Nb4GeSe8 in F-43m
functional: r²SCAN
a: 10.52 angstrom
ρ_calc: 6.135 g cm⁻³
⟨d_NN⟩: 2.511 angstrom
smallest interatomic separation: 2.480 angstrom

tetragonal MgCeSn2 in I-42m
functional: PBEsol
a: 8.166 angstrom
length of lattice vector c: 12.15 angstrom
ρ_calc: 6.589 g cm⁻³
⟨d_NN⟩: 3.046 angstrom
smallest interatomic separation: 2.964 angstrom
experiment: a = 8.286, c = 12.313 Å (single crystal, single-crystal X-ray diffraction)

trigonal niobium(II) sulfide in P-3m1, I_S, on 1 of 18 sublattice sites
functional: r²SCAN
a: 3.340 angstrom
length of lattice vector c: 6.662 angstrom
mean dopant–neighbour distance over the 6 closest atoms: 2.852 angstrom
relative change in volume per atom: 3.067 %

trigonal NbMoS2Se2 in P3m1, Sb_Se (next to 3 Nb), on 1 of 8 sublattice sites
functional: r²SCAN+D3(BJ)
a: 3.279 angstrom
length of lattice vector c: 12.93 angstrom
mean dopant–neighbour distance over the 3 closest atoms: 2.923 angstrom
relative change in volume per atom: 0.681 %

BiAlO3 in Pcca
functional: HSE06
a: 5.340 angstrom
unit-cell parameter b: 5.033 angstrom
length of lattice vector c: 9.948 angstrom
ρ_calc: 7.054 g cm⁻³
⟨d_NN⟩: 1.852 angstrom
smallest interatomic separation: 1.779 angstrom
experiment: BiAlO3 (perovskite, R3c): density = 8.201 g/cm³ (from unit-cell volume)

monoclinic Nb2TaW6 in C2/m
functional: r²SCAN
remark: doubtful: the k-mesh, or the interpolation on it, may be too coarse
a: 13.20 angstrom

hexagonal Ga2AlSb3 in P63mc
functional: r²SCAN
a: 4.332 angstrom
length of lattice vector c: 21.44 angstrom

monoclinic YRh2NiB in P2/m, Cu_Ni, on 1 of 6 sublattice sites
functional: PBEsol
a: 3.974 angstrom
unit-cell parameter b: 4.155 angstrom
length of lattice vector c: 4.155 angstrom
mean dopant–neighbour distance over the 2 closest atoms: 2.040 angstrom
relative change in volume per atom: 0.570 %